Compound & Symmetry & System & measured & Functional & Volume [Å³/atom] \\
\hline
As$_{3}$Nb$_{3}$PSb$_{2}$Ta$_{3}$ & No. 5 & biaxial ε$_{∥}$ = -1.5%, (001) plane & - & PET-MAD-S 1.6+D3(BJ) (machine-learned potential) & 17.7 \\
O$_{4}$PdSe & No. 15 & under uniaxial strain of +3.6% in the [100] direction & - & SevenNet-l3i5 (machine-learned potential) & 16.9 \\
AsBiK$_{4}$Na$_{2}$ & No. 187 & - & - & SevenNet-l3i5 (machine-learned potential) & 37.0 \\
K$_{2}$Pb$_{2}$Se$_{3}$ & No. 12 & - & - & TM & 36.5 \\
BC$_{4}$CuN$_{4}$ & No. 215 & - & - & HSEsol & 15.6 \\
delta′-NNb & - & P = 5 GPa & NNb (P63/mmc) at ambient pressure: volume = 10.55 Å³/atom (diffraction) & mBEEF & 10.3 \\
Cr$_{3}$MoNb$_{2}$ & No. 166 & - & - & DFT-r2SCAN & 14.6 \\
BaYZn & No. 123 & - & - & PET-MAD-S 1.6 (machine-learned potential) & 33.0 \\
Al$_{2}$As$_{3}$Na$_{6}$P & No. 8 & - & - & PET-OMat-S (machine-learned potential) & 24.4 \\
InN$_{4}$ScY$_{2}$ & No. 47 & - & - & r2SCAN+SOC & 13.4 \\
LiO$_{6}$Rb$_{5}$ & No. 44 & - & - & MACE-MPA-0 (machine-learned potential) & 21.7 \\
CuIn4 & Pm-3m & - & - & PET-OMat-S (machine-learned potential) & 27.2 \\
CdI2-type HfSe$_{2}$ & - & - & - & r2SCAN+rVV10 & 25.2 \\
AlP & P42/mnm & -3% biaxial strain in the (100) plane & - & SG4 & 20.5 \\
Mo$_{2}$O$_{8}$PbSn & No. 4 & - & - & GAM & 18.4 \\
Lu$_{2}$Mn$_{3}$NiSn$_{4}$ & No. 21 & - & - & DFT-PBEsol & 19.3 \\
AuCNb$_{2}$ & No. 166 & - & - & DFT-HSE06 & 14.9 \\
Ba$_{2}$O$_{6}$PdZr & No. 225 & - & - & DFT (LDA) & 13.1 \\
PtRh & No. 123 & - & - & DFT-HSE06 & 14.3 \\
Bi$_{3}$Ga$_{5}$PSb & No. 160 & - & - & DFT-PBEsol & 28.6 \\
Cs$_{4}$GeS$_{6}$Si & No. 8 & - & - & DFT-r2SCAN & 34.3 \\
InS$_{3}$Sb & No. 12 & biaxial ε$_{∥}$ = +1%, (100) plane & - & r2SCAN+D3(BJ) & 24.6 \\
ZrNbP2 & R3m & - & - & MACE-MPA-0 (machine-learned potential) & 17.0 \\
LaLiRhSb & No. 216 & - & - & DFT (LDA) & 19.0 \\
Te$_{2}$Zr & No. 227 & - & - & BLYP & 35.3 \\
CaMnO$_{8}$Te$_{2}$ & No. 12 & - & - & DFT-r2SCAN & 14.1 \\
AlB$_{2}$ & No. 191 & - & - & DFT-HSE06 & 8.4 \\
CaCu$_{2}$P$_{2}$ & No. 164 & - & - & SCAN+rVV10 & 17.0 \\
BaSrPb4Te6 & C2/m & -3.6% uniaxial strain along [010] & - & rev-vdW-DF2 & 37.1 \\
Cu$_{3}$LiTe$_{4}$Ti & No. 215 & biaxial ε$_{∥}$ = +3%, (111) plane & - & DFT-PBEsol & 24.7 \\
Au$_{3}$Ni & No. 123 & - & - & DFT-HSE06 & 15.7 \\
AsGaInP & No. 160 & - & - & HISS & 24.1 \\